Compound; Space group; System; Method; Result; measured
Al3SbAs2; I-4m2; -; vdW-DF-cx; ΔHf -0.35 eV atom⁻¹; -
SiSn; Imm2, #44; -; PET-MAD-S 1.6 (machine-learned potential); ΔHf 0.23 eV atom⁻¹; -
Ta3NbC2; P3m1; -; PET-OMat-S (machine-learned potential); lowest optical phonon frequency at Γ (imaginary shown as negative) 54.60 cm-1; -
wurtzite aluminium nitride; P6₃mc, #186; -0.75% uniaxial strain along [11-20]; PET-MAD-S 1.6 (machine-learned potential); volume per atom 10.4 Å^3/atom; unstrained AlN (P63mc): volume 10.43 Å³/atom (diffraction)